Relaxed structures from a DFT study of interstitial Li in YOF (R-3m)

They can include metastable forms and reference structures, such as a clean host or a free molecule. Learned potentials proposed many of the starting structures, and made any amorphous part.

A periodic cell (F44LiO44Y44, charge -1), relaxed in r2SCAN with forces of up to 0.17 eV/Å left:
133
Lattice="-1.8981 -1.0959 12.5995 -11.3886 2.1917 -6.2998 3.7962 -10.9587 -6.2998" pbc="T T T"
O -7.578 -8.775 -10.313
O -5.691 -7.668 -8.588
O -7.563 -4.381 -8.598
Y -7.567 -8.775 -8.02
Y -3.792 -8.77 -8.034
Y -5.671 -5.477 -8.016
F -1.892 -9.868 -6.988
F -7.6 -6.555 -6.974
F -3.79 -6.576 -6.989
F -9.473 -3.299 -6.959
F -3.786 -8.761 -5.694
F -7.607 -8.764 -5.636
F 0.037 -8.769 -5.632
F -5.688 -5.459 -5.627
F -1.884 -5.454 -5.632
F -9.566 -5.423 -5.639
F -7.579 -2.198 -5.59
F -9.478 1.09 -5.603
Y 1.89 -9.876 -4.575
Y -7.611 -6.564 -4.566
Y 0.04 -6.553 -4.559
Y -5.661 -3.306 -4.562
Y -7.569 0.002 -4.579
Y -5.588 -9.802 -4.493
Y -1.988 -9.813 -4.506
Y -3.795 -6.682 -4.5
Y -9.425 -3.255 -4.516
O -5.794 -7.611 -4.06
O -1.77 -7.601 -4.069
O 1.913 -7.667 -4.007
O -7.579 -4.381 -3.998
O -3.782 -4.375 -4.008
O -9.485 -1.089 -4.003
O -5.68 -1.098 -4.007
O 1.936 -9.87 -2.297
O -7.587 -6.576 -2.281
O -9.484 -3.292 -2.281
O -5.693 -3.277 -2.287
O -1.878 -3.264 -2.307
O -11.374 0 -2.285
O -7.585 -0.002 -2.296
O -3.789 0.007 -2.293
O -5.784 -9.92 -2.228
O -1.784 -9.948 -2.242
O 0.024 -6.562 -2.154
O -3.803 -6.444 -2.236
Y -2.061 -7.774 -1.851
Y -5.595 -7.723 -1.796
Y 1.96 -7.698 -1.779
Y 0.008 -4.326 -1.788
Y -9.452 -7.676 -1.718
Y -7.562 -4.411 -1.721
Y -3.785 -4.344 -1.732
Y -9.476 -1.085 -1.709
Y -5.69 -1.089 -1.725
Y -1.898 -1.081 -1.749
F -7.615 -8.768 -0.662
F 0.037 -8.738 -0.652
F -9.491 -5.484 -0.69
F -5.696 -5.456 -0.658
F -7.584 -2.2 -0.69
F -3.774 -2.175 -0.683
F 0.002 -2.219 -0.657
F -9.476 1.093 -0.685
F -3.771 -8.764 -0.582
F -1.856 -5.463 -0.645
Li -0.077 -6.605 -0.048
F -1.803 -7.618 0.644
F 0.027 -4.491 0.647
F 0.016 -10.955 0.694
F -9.491 -7.661 0.699
F -5.688 -7.675 0.688
F -7.601 -4.402 0.684
F -3.783 -4.375 0.702
F -9.502 -1.12 0.66
F -5.673 -1.112 0.673
F -1.88 -1.094 0.678
Y -7.584 -8.761 1.723
Y -9.47 -5.476 1.732
Y -5.692 -5.489 1.726
Y -11.356 -2.162 1.723
Y -7.582 -2.224 1.731
Y -3.803 -2.163 1.731
Y 0.015 -2.18 1.74
Y -3.801 -8.774 1.753
Y -0.001 -8.841 1.782
Y -1.958 -5.445 1.779
O 0.001 -6.576 2.22
O -7.593 -0.118 2.232
O -5.686 -9.86 2.293
O -1.905 -9.864 2.298
O 1.9 -9.872 2.303
O -7.579 -6.578 2.295
O -3.797 -6.587 2.3
O -9.491 -3.297 2.295
O -5.679 -3.302 2.287
O -1.875 -3.278 2.29
O -11.376 0.001 2.289
O -3.775 0 2.286
O -3.787 -8.766 4.028
O 0.003 -8.769 4.02
O -5.686 -5.479 4.015
O -1.898 -5.483 4.015
O -11.372 -2.197 3.999
O -7.583 -2.196 4.008
O -3.782 -2.205 3.999
Y -7.585 0.098 4.497
Y -1.903 -9.87 4.599
Y -3.806 -6.58 4.601
Y 0.007 -6.579 4.552
Y -9.463 -3.27 4.568
Y -5.699 -3.269 4.56
Y -1.89 -3.281 4.573
Y -11.398 -0.012 4.571
Y -3.752 -0.021 4.566
F 0.02 -10.963 5.61
F -1.878 -7.66 5.626
F -7.589 -4.375 5.615
F -3.786 -4.369 5.607
F -0.005 -4.392 5.592
F -9.491 -1.128 5.634
F -5.67 -1.122 5.636
F -1.884 -1.115 5.617
F 0.031 -6.564 6.964
F -5.691 -3.3 6.983
F -1.884 -3.293 6.978
F -7.59 -0.003 6.99
Y -3.807 -4.393 8.017
Y -5.696 -1.104 8.016
Y -1.862 -1.111 8.034
O -1.883 -5.47 8.579
O -3.792 -2.187 8.575
O -1.899 -1.102 10.309

A periodic cell (F44LiO44Y44, charge -1), relaxed in r2SCAN with forces of up to 0.12 eV/Å left:
133
Lattice="-1.8981 -1.0959 12.5995 -11.3886 2.1917 -6.2998 3.7962 -10.9587 -6.2998" pbc="T T T"
O -7.462 -8.685 -10.364
O -5.663 -7.661 -8.581
O -7.559 -4.381 -8.601
Y -7.667 -8.811 -8.092
Y -3.796 -8.75 -8.02
Y -5.682 -5.504 -8.03
F -1.883 -9.865 -6.988
F -7.561 -6.555 -6.964
F -3.769 -6.57 -6.966
F -9.456 -3.252 -6.97
Li -9.608 -0.964 -6.188
F -9.444 0.998 -5.678
F -7.572 -8.769 -5.607
F -3.784 -8.748 -5.616
F 0.01 -8.749 -5.629
F -9.469 -5.472 -5.606
F -5.662 -5.474 -5.606
F -1.874 -5.484 -5.6
F -7.617 -2.162 -5.642
Y -5.669 -9.859 -4.6
Y -1.906 -9.85 -4.57
Y -7.57 -6.592 -4.581
Y -3.771 -6.566 -4.559
Y 0.032 -6.608 -4.575
Y -5.668 -3.294 -4.562
Y 1.911 -9.964 -4.496
Y -9.475 -3.343 -4.524
Y -7.517 0.025 -4.511
O -9.458 -1.1 -4.108
O -5.67 -7.667 -4.013
O -1.885 -7.663 -4.005
O 1.917 -7.668 -4.009
O -7.561 -4.393 -4.009
O -3.776 -4.379 -4.007
O -5.661 -1.108 -4.005
O -5.665 -9.854 -2.309
O -1.891 -9.867 -2.289
O -7.578 -6.586 -2.294
O -3.775 -6.573 -2.281
O 0.007 -6.577 -2.299
O -9.472 -3.302 -2.296
O -5.675 -3.295 -2.291
O -1.884 -3.287 -2.306
O -7.552 0.001 -2.283
O -3.774 -0.004 -2.296
O 1.913 -9.745 -2.232
O -11.264 -0.068 -2.218
Y -0.039 -4.417 -1.78
Y -9.441 -1.114 -1.753
Y -9.491 -7.659 -1.724
Y -5.668 -7.666 -1.741
Y -1.873 -7.704 -1.735
Y 1.92 -7.643 -1.732
Y -7.569 -4.398 -1.731
Y -3.782 -4.381 -1.72
Y -5.654 -1.106 -1.712
Y -1.885 -1.093 -1.749
F -7.561 -8.779 -0.686
F -3.788 -8.778 -0.685
F 0.004 -8.747 -0.668
F -9.476 -5.466 -0.7
F -5.696 -5.482 -0.698
F -1.868 -5.482 -0.682
F -7.565 -2.213 -0.694
F -3.776 -2.2 -0.694
F 0.056 -2.213 -0.659
F -9.445 1.1 -0.677
F 0.101 -4.364 0.631
F -1.891 -1.094 0.594
F 0.012 -10.958 0.689
F -5.658 -7.658 0.671
F -1.903 -7.69 0.683
F -9.46 -7.642 0.658
F -7.588 -4.384 0.678
F -3.803 -4.411 0.661
F -9.464 -1.101 0.667
F -5.697 -1.104 0.668
Y -3.776 -8.761 1.749
Y 0.01 -8.783 1.721
Y -7.541 -8.731 1.738
Y -9.487 -5.504 1.725
Y -5.672 -5.455 1.743
Y -1.894 -5.521 1.738
Y -11.372 -2.194 1.714
Y -7.555 -2.192 1.722
Y -3.701 -2.141 1.806
Y -0.173 -2.086 1.865
O -1.903 -3.423 2.237
O -3.881 0.058 2.242
O -5.667 -9.859 2.297
O -1.886 -9.869 2.294
O 1.911 -9.86 2.288
O -7.571 -6.559 2.289
O -3.794 -6.582 2.302
O 0.015 -6.59 2.285
O -9.491 -3.281 2.282
O -5.689 -3.291 2.29
O -11.364 -0.011 2.277
O -7.59 -0.005 2.281
O -3.778 -8.765 4.02
O 0.008 -8.765 4.007
O -5.686 -5.493 4.019
O -1.884 -5.489 4.016
O -7.585 -2.188 3.996
O -11.379 -2.182 4.118
O -3.885 -2.249 4.067
Y -9.433 -3.31 4.523
Y -1.892 -3.187 4.51
Y -3.689 -0.053 4.498
Y -11.357 0.071 4.513
Y -1.882 -9.865 4.579
Y -3.773 -6.559 4.574
Y -0.011 -6.561 4.571
Y -5.704 -3.306 4.567
Y -7.552 -0.001 4.558
F 0.02 -10.959 5.605
F -1.883 -7.669 5.618
F -7.603 -4.383 5.635
F -3.789 -4.403 5.632
F 0.027 -4.414 5.644
F -9.489 -1.12 5.628
F -5.709 -1.096 5.634
F -1.884 -1.093 5.694
F 0.015 -6.591 6.984
F -5.685 -3.299 6.99
F -1.881 -3.289 6.989
F -7.585 0.002 6.994
Y -3.777 -4.383 8.004
Y -5.668 -1.094 8.015
Y -1.888 -1.09 8.025
O -1.866 -5.478 8.581
O -3.779 -2.194 8.576
O -1.881 -1.091 10.302

A periodic cell (F22LiO22Y22, charge -1), relaxed in r2SCAN with forces of up to 0.20 eV/Å left:
67
Lattice="7.5924 -6.5752 0 -7.5924 -2.1917 6.2998 -1.8981 -7.6711 -6.2998" pbc="T T T"
F 0.029 -8.709 -5.598
Y 3.804 -13.139 -4.556
Y 1.917 -9.83 -4.556
Y -1.914 -9.947 -4.473
O 0.088 -10.86 -4.045
O 3.812 -10.908 -4.001
O -1.88 -7.66 -4.001
O 1.898 -7.676 -3.93
O -3.757 -6.518 -2.279
O 0.022 -6.523 -2.267
O 0.135 -13.142 -2.181
O -5.663 -9.861 -2.23
O 1.878 -9.881 -2.228
O 5.713 -9.864 -2.225
O -1.947 -9.722 -2.187
Y -3.709 -11.035 -1.771
Y -0.135 -10.976 -1.783
Y -1.839 -7.62 -1.772
Y 3.777 -10.884 -1.728
Y -5.669 -7.692 -1.743
Y 1.887 -7.679 -1.665
Y 5.736 -7.641 -1.66
Y 0.018 -4.353 -1.703
F -7.584 -8.737 -0.662
F -0.007 -8.725 -0.662
F 3.803 -8.723 -0.686
F -5.696 -12.048 -0.642
F -1.908 -12.038 -0.557
F -2.02 -5.527 -0.551
F 1.889 -5.483 -0.633
F 0.02 -2.177 -0.627
F 2.125 -12.195 -0.542
F -3.783 -8.462 -0.532
Li -3.603 -6.576 0.191
F -0.005 -4.385 0.629
F -1.879 -14.233 0.721
F 0.057 -10.965 0.657
F -3.791 -10.857 0.664
F 1.907 -7.688 0.702
F 5.692 -7.657 0.713
F 3.811 -4.377 0.701
F -3.831 -4.302 0.694
F -5.726 -7.706 0.785
F -1.89 -7.644 0.755
Y -7.585 -8.757 1.745
Y -1.884 -12.05 1.778
Y -3.792 -8.821 1.838
Y 0.006 -8.788 1.771
Y 3.767 -8.728 1.77
Y -5.724 -5.43 1.801
Y 1.833 -5.394 1.842
Y -1.69 -5.375 1.909
O -3.794 -6.552 2.19
O -1.888 -9.885 2.347
O 0.06 -6.692 2.299
O -7.602 -6.54 2.329
O 3.805 -6.542 2.317
O -2.001 -3.207 2.277
O 1.894 -9.851 2.362
O -3.784 -8.754 4.055
O 0.008 -8.758 4.059
O -1.997 -5.561 4.114
O -5.694 -5.469 4.052
Y -3.828 -6.587 4.611
Y 0.031 -6.459 4.555
Y -5.68 -3.247 4.633
F -1.884 -7.679 5.668

A periodic cell (F44LiO44Y44, charge -1), relaxed in r2SCAN with forces of up to 0.17 eV/Å left:
133
Lattice="-1.8981 -1.0959 12.5995 -11.3886 2.1917 -6.2998 3.7962 -10.9587 -6.2998" pbc="T T T"
O -7.611 -8.766 -10.308
O -5.701 -7.665 -8.594
O -7.612 -4.382 -8.592
Y -3.836 -8.799 -8.018
Y -7.611 -8.739 -8.031
Y -5.72 -5.486 -8.032
F -1.916 -9.862 -6.974
F -7.591 -6.559 -6.984
F -3.833 -6.588 -6.965
F -9.502 -3.286 -6.989
F -7.607 -8.763 -5.611
F -3.797 -8.763 -5.591
F -0.013 -8.786 -5.607
F -9.496 -5.507 -5.644
F -5.7 -5.477 -5.61
F -1.923 -5.491 -5.625
F -7.576 -2.194 -5.638
F -9.495 1.125 -5.634
Y -5.713 -9.874 -4.586
Y -1.911 -9.873 -4.57
Y 1.894 -9.883 -4.559
Y -7.627 -6.553 -4.577
Y -3.807 -6.572 -4.555
Y 0.005 -6.572 -4.6
Y -5.737 -3.285 -4.58
Y -7.59 0.009 -4.569
Y -9.59 -3.24 -4.506
O -9.411 -1.043 -4.07
O -5.705 -7.669 -4.021
O -1.898 -7.673 -4.02
O 1.882 -7.672 -4.015
O -7.603 -4.385 -4.022
O -3.805 -4.379 -4.022
O -5.697 -1.09 -4.011
O -5.696 -9.868 -2.288
O -1.933 -9.87 -2.285
O 1.874 -9.85 -2.286
O -7.608 -6.578 -2.3
O -0.006 -6.563 -2.3
O -5.702 -3.285 -2.3
O -1.896 -3.292 -2.296
O -7.609 -0.006 -2.285
O -3.806 -0.007 -2.276
O -3.797 -6.573 -2.245
O -9.4 -3.348 -2.241
O -11.394 0.111 -2.233
Y -5.758 -7.7 -1.783
Y -1.842 -7.703 -1.789
Y 0 -4.377 -1.755
Y -3.8 -4.318 -1.782
Y -9.598 -1.156 -1.803
Y -9.526 -7.657 -1.738
Y 1.889 -7.664 -1.728
Y -7.584 -4.396 -1.738
Y -5.733 -1.086 -1.734
Y -1.903 -1.091 -1.717
F -7.614 -8.763 -0.713
F -0.022 -8.778 -0.702
F -9.5 -5.502 -0.673
F -5.612 -5.548 -0.657
F -7.584 -2.197 -0.663
F -3.817 -2.198 -0.695
F -0.008 -2.19 -0.691
F -9.487 1.116 -0.659
F -3.825 -8.611 -0.629
F -2.01 -5.541 -0.64
Li -3.672 -6.581 0.077
F -0.031 -4.39 0.582
F -0.027 -10.978 0.684
F -9.503 -7.682 0.685
F -5.737 -7.673 0.672
F -1.942 -7.681 0.652
F -7.588 -4.406 0.67
F -3.839 -4.405 0.659
F -9.51 -1.095 0.687
F -5.714 -1.08 0.682
F -1.93 -1.072 0.665
Y -7.625 -8.786 1.733
Y -0.017 -8.808 1.733
Y -9.52 -5.485 1.718
Y -11.396 -2.19 1.737
Y -7.622 -2.187 1.72
Y -3.845 -2.176 1.735
Y -3.813 -8.833 1.795
Y -5.76 -5.456 1.774
Y -0.013 -2.287 1.801
Y -1.736 -5.377 1.855
O 0.005 -6.707 2.24
O -3.826 -6.594 2.151
O -2.014 -3.203 2.247
O -5.717 -9.865 2.307
O -1.924 -9.89 2.308
O 1.89 -9.876 2.288
O -7.629 -6.577 2.299
O -9.499 -3.295 2.286
O -5.739 -3.284 2.298
O -11.399 0.002 2.298
O -7.61 -0.003 2.283
O -3.818 0.011 2.303
O -3.817 -8.781 4.025
O -0.02 -8.779 4.01
O -5.714 -5.486 4.007
O -11.404 -2.196 4.008
O -7.612 -2.187 4.014
O -3.824 -2.193 4.016
O -2.032 -5.552 4.07
Y -0.007 -6.476 4.504
Y -1.818 -3.336 4.509
Y -1.892 -9.858 4.585
Y -3.844 -6.601 4.557
Y -9.506 -3.294 4.574
Y -5.691 -3.277 4.573
Y -11.414 -0.001 4.579
Y -7.612 -0.02 4.555
Y -3.798 -0.029 4.567
F -0.009 -10.952 5.615
F -1.919 -7.699 5.633
F -7.596 -4.394 5.6
F -3.838 -4.383 5.632
F -9.505 -1.094 5.605
F -5.719 -1.098 5.622
F -1.928 -1.081 5.625
F -0.017 -4.392 5.693
F -7.602 0.036 6.949
F -0.012 -6.578 6.988
F -5.719 -3.283 6.988
F -1.909 -3.283 6.989
Y -3.798 -4.379 8.003
Y -5.699 -1.114 8.048
Y -1.907 -1.103 8.026
O -1.911 -5.481 8.571
O -3.809 -2.203 8.594
O -1.918 -1.099 10.306

A periodic cell (F22LiO22Y22, charge +1), relaxed in r2SCAN with forces of up to 0.20 eV/Å left:
67
Lattice="7.5924 -6.5752 0 -7.5924 -2.1917 6.2998 -1.8981 -7.6711 -6.2998" pbc="T T T"
Li 5.609 -14.13 -6.229
F -0.09 -8.717 -5.652
Y 1.892 -9.853 -4.561
Y 3.704 -13.111 -4.498
Y -1.908 -9.929 -4.521
O -1.918 -7.665 -4.088
O 0.008 -10.954 -4.007
O 3.782 -10.949 -4.006
O 1.894 -7.678 -4.002
O -0.007 -13.136 -2.308
O -5.704 -9.866 -2.293
O -1.909 -9.865 -2.282
O 1.895 -9.858 -2.278
O 5.676 -9.873 -2.301
O -3.818 -6.574 -2.275
O -0.015 -6.577 -2.279
Y 5.632 -7.706 -1.782
Y -3.819 -10.956 -1.725
Y 0.009 -10.95 -1.721
Y 3.783 -10.954 -1.715
Y -5.722 -7.68 -1.718
Y -1.914 -7.673 -1.744
Y 1.888 -7.673 -1.715
Y -0.014 -4.375 -1.724
F -5.72 -12.052 -0.667
F -1.912 -12.076 -0.674
F 1.879 -12.065 -0.682
F -7.625 -8.776 -0.674
F -3.816 -8.767 -0.692
F -0.019 -8.763 -0.674
F 3.806 -8.752 -0.668
F -1.909 -5.474 -0.684
F 1.888 -5.48 -0.683
F -0.009 -2.186 -0.684
F -1.907 -14.363 0.634
F 5.775 -7.63 0.645
F -3.806 -10.954 0.681
F -0.013 -10.958 0.682
F -5.711 -7.679 0.689
F -1.916 -7.673 0.673
F 1.885 -7.675 0.683
F -3.819 -4.376 0.679
F -0.009 -4.382 0.691
F 3.79 -4.391 0.686
Y -1.91 -12.054 1.723
Y -3.802 -8.763 1.717
Y -0.01 -8.766 1.738
Y 3.78 -8.768 1.731
Y -5.708 -5.48 1.721
Y -1.933 -5.483 1.715
Y 1.889 -5.478 1.716
Y -7.54 -8.735 1.791
O -1.899 -9.867 2.28
O 1.88 -9.857 2.288
O -7.613 -6.568 2.291
O -3.813 -6.578 2.282
O -0.019 -6.577 2.273
O 3.774 -6.586 2.298
O -1.921 -3.287 2.288
O -3.811 -8.766 3.999
O -5.699 -5.493 3.996
O -1.926 -5.474 4
O -0.014 -8.759 4.108
Y -0.012 -6.498 4.502
Y -5.663 -3.321 4.532
Y -3.812 -6.584 4.559
F -1.862 -7.703 5.65

A periodic cell (F44LiO44Y44, charge +1), relaxed in r2SCAN with forces of up to 0.17 eV/Å left:
133
Lattice="-1.8981 -1.0959 12.5995 -11.3886 2.1917 -6.2998 3.7962 -10.9587 -6.2998" pbc="T T T"
O -7.585 -8.76 -10.304
O -5.689 -7.673 -8.59
O -7.586 -4.395 -8.605
Y -7.588 -8.752 -8.019
Y -3.793 -8.76 -8.025
Y -5.689 -5.491 -8.035
F -1.894 -9.87 -6.992
F -7.592 -6.576 -6.984
F -3.791 -6.578 -6.986
F -9.487 -3.271 -6.979
Li -9.555 -0.994 -6.245
F -9.487 0.987 -5.662
F -7.587 -8.769 -5.615
F -3.792 -8.771 -5.621
F 0.003 -8.772 -5.619
F -9.489 -5.481 -5.612
F -5.691 -5.479 -5.618
F -1.894 -5.479 -5.612
F -7.659 -2.155 -5.647
Y -5.676 -9.86 -4.587
Y -1.893 -9.868 -4.57
Y 1.897 -9.854 -4.571
Y -7.582 -6.585 -4.566
Y -3.793 -6.576 -4.567
Y 0.001 -6.591 -4.582
Y -5.684 -3.299 -4.564
Y -9.488 -3.357 -4.526
Y -7.523 0.028 -4.517
O -9.494 -1.093 -4.1
O -5.687 -7.673 -4.012
O -1.898 -7.678 -4.014
O 1.9 -7.673 -4.014
O -7.582 -4.389 -4.005
O -3.796 -4.382 -4.011
O -5.682 -1.108 -4.005
O -5.681 -9.856 -2.309
O -1.898 -9.872 -2.296
O 1.902 -9.864 -2.294
O -7.589 -6.584 -2.289
O -3.786 -6.573 -2.289
O -0.003 -6.591 -2.305
O -9.489 -3.286 -2.291
O -5.692 -3.292 -2.289
O -1.9 -3.287 -2.299
O -11.389 -0.003 -2.279
O -7.589 -0.008 -2.289
O -3.788 -0.009 -2.293
Y -0.05 -4.425 -1.785
Y -9.497 -7.665 -1.738
Y -5.681 -7.665 -1.736
Y -1.899 -7.689 -1.737
Y 1.9 -7.677 -1.738
Y -7.581 -4.393 -1.724
Y -3.801 -4.384 -1.733
Y -9.488 -1.1 -1.747
Y -5.678 -1.108 -1.723
Y -1.895 -1.095 -1.737
F -7.587 -8.789 -0.68
F -3.794 -8.775 -0.688
F 0.003 -8.769 -0.688
F -9.49 -5.48 -0.692
F -5.692 -5.481 -0.686
F -1.881 -5.476 -0.679
F -7.591 -2.195 -0.694
F -3.787 -2.195 -0.684
F 0.051 -2.223 -0.656
F -9.486 1.091 -0.695
F 0.081 -4.343 0.646
F 0.001 -10.961 0.683
F -9.485 -7.676 0.678
F -5.691 -7.674 0.682
F -1.898 -7.673 0.684
F -7.595 -4.386 0.685
F -3.792 -4.388 0.684
F -9.488 -1.1 0.67
F -5.69 -1.103 0.682
F -1.89 -1.102 0.687
Y -7.589 -8.759 1.733
Y -3.79 -8.759 1.73
Y -0.005 -8.777 1.73
Y -9.491 -5.494 1.719
Y -5.692 -5.483 1.733
Y -1.905 -5.487 1.736
Y -11.386 -2.195 1.738
Y -7.587 -2.189 1.718
Y -3.807 -2.198 1.734
Y -0.073 -2.155 1.799
O -5.697 -9.86 2.29
O -1.9 -9.87 2.288
O 1.901 -9.863 2.287
O -7.589 -6.584 2.285
O -3.791 -6.574 2.29
O -0.008 -6.577 2.292
O -9.498 -3.287 2.285
O -5.696 -3.291 2.287
O -1.905 -3.299 2.299
O -11.383 -0.006 2.275
O -7.59 -0.005 2.283
O -3.789 -0.006 2.288
O -3.796 -8.772 4.005
O 0 -8.767 4.005
O -5.697 -5.48 4.009
O -1.897 -5.483 4.013
O -7.585 -2.195 3.997
O -3.792 -2.196 4.009
O -11.389 -2.188 4.108
Y -9.442 -3.321 4.524
Y -11.379 0.072 4.502
Y -1.894 -9.869 4.561
Y -3.796 -6.58 4.564
Y -0.009 -6.581 4.576
Y -5.685 -3.287 4.563
Y -1.907 -3.3 4.584
Y -7.587 -0.005 4.56
Y -3.794 -0.002 4.563
F 0.005 -10.965 5.611
F -1.898 -7.678 5.611
F -7.604 -4.379 5.619
F -3.795 -4.387 5.615
F 0.004 -4.386 5.622
F -9.516 -1.114 5.628
F -5.695 -1.099 5.612
F -1.896 -1.096 5.613
F 0 -6.577 6.984
F -5.694 -3.292 6.98
F -1.896 -3.291 6.987
F -7.591 -0.006 6.987
Y -3.803 -4.379 8.022
Y -5.679 -1.102 8.03
Y -1.906 -1.09 8.016
O -1.89 -5.48 8.583
O -3.79 -2.195 8.587
O -1.899 -1.094 10.295

A periodic cell (F22LiO22Y22, charge +1), relaxed in HSE06 with forces of up to 0.10 eV/Å left:
67
Lattice="7.5924 -6.5752 0 -7.5924 -2.1917 6.2998 -1.8981 -7.6711 -6.2998" pbc="T T T"
F -0.008 -8.842 -5.629
Y 3.797 -13.157 -4.546
Y -1.961 -9.842 -4.507
Y 1.955 -9.845 -4.503
O -0.001 -10.977 -4.088
O 3.799 -10.978 -3.991
O -1.904 -7.674 -3.992
O 1.896 -7.679 -3.996
O 0.002 -13.174 -2.271
O -5.691 -9.877 -2.299
O -1.9 -9.883 -2.286
O 1.889 -9.876 -2.28
O 5.687 -9.877 -2.304
O -3.791 -6.586 -2.279
O -0.001 -6.6 -2.298
Y -0.057 -4.432 -1.79
Y -3.804 -10.98 -1.73
Y -0.004 -10.977 -1.742
Y 3.793 -10.977 -1.72
Y -5.673 -7.686 -1.717
Y -1.899 -7.685 -1.724
Y 1.895 -7.681 -1.728
Y 5.688 -7.697 -1.743
F -5.755 -12.099 -0.653
F -1.904 -12.07 -0.69
F 1.895 -12.068 -0.673
F -7.596 -8.795 -0.681
F -3.797 -8.791 -0.686
F -0.005 -8.783 -0.687
F 3.797 -8.782 -0.686
F -1.885 -5.484 -0.675
F 1.897 -5.43 -0.657
F 0.05 -2.238 -0.662
Li 1.905 -3.343 0.033
F -1.9 -14.263 0.693
F -3.808 -10.984 0.686
F -0.006 -10.978 0.678
F -5.695 -7.691 0.695
F -1.905 -7.683 0.687
F 1.898 -7.688 0.681
F 5.701 -7.691 0.686
F -3.796 -4.4 0.693
F 0.059 -4.363 0.664
F 3.734 -4.365 0.664
Y -1.899 -12.069 1.728
Y -7.592 -8.788 1.734
Y -3.798 -8.785 1.732
Y -0.024 -8.789 1.729
Y 3.799 -8.787 1.733
Y -1.894 -5.49 1.735
Y 1.899 -5.573 1.816
Y -5.696 -5.494 1.751
O -1.907 -9.884 2.29
O 1.89 -9.879 2.289
O -7.588 -6.592 2.287
O -3.796 -6.585 2.289
O -0.011 -6.596 2.305
O 3.811 -6.596 2.309
O -1.906 -3.31 2.304
O -3.796 -8.793 3.998
O -0.019 -8.778 4
O -1.896 -5.491 4.002
O -5.694 -5.496 4.092
Y -3.741 -6.629 4.512
Y -5.701 -3.238 4.512
Y -0.012 -6.591 4.579
F -1.91 -7.682 5.624

A periodic cell (F22LiO22Y22, charge -1), relaxed in HSE06 with forces of up to 0.17 eV/Å left:
67
Lattice="7.5924 -6.5752 0 -7.5924 -2.1917 6.2998 -1.8981 -7.6711 -6.2998" pbc="T T T"
Li 5.562 -14.099 -6.183
F -0.108 -8.704 -5.671
Y 1.906 -9.971 -4.479
Y -1.943 -9.901 -4.513
Y 3.597 -13.04 -4.426
O -0.088 -10.886 -4.058
O 3.906 -10.879 -4.061
O -1.903 -7.665 -4.085
O 1.894 -7.677 -3.999
O -0.109 -13.199 -2.263
O -5.701 -9.871 -2.298
O -1.914 -9.888 -2.287
O 5.69 -9.87 -2.304
O -0.004 -6.56 -2.288
O 1.901 -9.738 -2.224
O -3.695 -6.645 -2.226
Y 1.881 -14.138 -1.807
Y 0.11 -11.015 -1.81
Y 3.69 -11.023 -1.802
Y -1.874 -7.71 -1.763
Y 5.626 -7.726 -1.783
Y -3.82 -10.94 -1.717
Y 1.893 -7.634 -1.715
Y -0.034 -4.374 -1.72
F -1.931 -12.08 -0.668
F -5.721 -12.041 -0.667
F -7.63 -8.784 -0.675
F -3.809 -8.778 -0.682
F -0.025 -8.759 -0.663
F 3.816 -8.742 -0.666
F -1.889 -5.471 -0.673
F 1.89 -5.462 -0.679
F -0.008 -2.191 -0.695
F 1.879 -12.071 -0.605
F -1.896 -14.363 0.632
F 5.779 -7.651 0.632
F 3.792 -4.376 0.589
F 0.004 -10.951 0.678
F -3.799 -10.936 0.68
F -5.709 -7.682 0.691
F -1.92 -7.676 0.684
F 1.865 -7.685 0.68
F -3.828 -4.396 0.677
F -0.018 -4.384 0.69
Y -1.866 -12.033 1.716
Y -3.825 -8.785 1.709
Y 3.773 -8.808 1.731
Y -0.004 -8.748 1.737
Y -5.709 -5.486 1.746
Y -1.915 -5.485 1.706
Y -7.535 -8.76 1.784
Y 1.995 -5.413 1.8
O 3.771 -6.713 2.237
O 1.861 -9.864 2.306
O -1.894 -9.846 2.286
O -7.591 -6.575 2.296
O -3.815 -6.581 2.275
O -0.032 -6.585 2.284
O -1.931 -3.31 2.295
O -3.8 -8.755 3.988
O -5.699 -5.483 4.003
O -1.95 -5.471 3.992
O -0.023 -8.771 4.118
Y -3.82 -6.575 4.537
Y -0.052 -6.516 4.506
Y -5.649 -3.292 4.551
F -1.879 -7.707 5.651

A periodic cell (F22LiO22Y22, net moment 1 μB), relaxed in HSE06 with forces of up to 0.10 eV/Å left:
67
Lattice="7.5924 -6.5752 0 -7.5924 -2.1917 6.2998 -1.8981 -7.6711 -6.2998" pbc="T T T"
F -0.005 -8.833 -5.638
Y 3.819 -13.149 -4.555
Y -1.964 -9.85 -4.512
Y 1.944 -9.852 -4.51
O -0.005 -10.966 -4.102
O 3.798 -10.969 -3.996
O -1.894 -7.679 -3.992
O 1.895 -7.681 -4
O 0.006 -13.09 -2.254
O -5.628 -9.913 -2.265
O -1.898 -9.875 -2.286
O 1.893 -9.875 -2.285
O 5.685 -9.886 -2.297
O -3.789 -6.584 -2.278
O -0.001 -6.597 -2.291
Y -5.719 -7.712 -1.762
Y -0.052 -4.425 -1.783
Y -3.785 -10.998 -1.73
Y -0.004 -10.954 -1.742
Y 3.788 -10.988 -1.72
Y -1.913 -7.684 -1.718
Y 1.893 -7.677 -1.736
Y 5.667 -7.707 -1.736
F -1.91 -12.069 -0.678
F 1.907 -12.065 -0.667
F -3.788 -8.786 -0.676
F -0.003 -8.771 -0.682
F 3.784 -8.787 -0.68
F -1.886 -5.488 -0.68
F 0.055 -2.249 -0.655
F -5.75 -12.105 -0.647
F -7.596 -8.787 -0.636
F 1.898 -5.444 -0.65
Li 1.9 -3.33 0.015
F 1.898 -7.687 0.645
F -1.89 -14.259 0.689
F -3.812 -10.982 0.689
F -0.013 -10.981 0.675
F -5.696 -7.7 0.689
F -1.91 -7.685 0.684
F 5.71 -7.697 0.677
F -3.79 -4.401 0.686
F 0.055 -4.365 0.654
F 3.73 -4.358 0.66
Y -1.895 -12.058 1.728
Y -7.592 -8.793 1.745
Y -3.785 -8.787 1.727
Y -5.695 -5.517 1.75
Y -1.913 -5.473 1.738
Y 0.021 -8.761 1.772
Y 3.753 -8.76 1.777
Y 1.899 -5.631 1.833
O 1.888 -9.958 2.266
O -1.909 -9.887 2.288
O -7.593 -6.596 2.293
O -3.8 -6.596 2.292
O -0.073 -6.561 2.274
O 3.875 -6.56 2.276
O -1.905 -3.303 2.3
O -3.805 -8.791 4.001
O -0.082 -8.816 4.034
O -1.895 -5.497 4.007
O -5.693 -5.509 4.11
Y -3.733 -6.62 4.518
Y 0.039 -6.618 4.533
Y -5.7 -3.178 4.481
F -1.919 -7.677 5.633
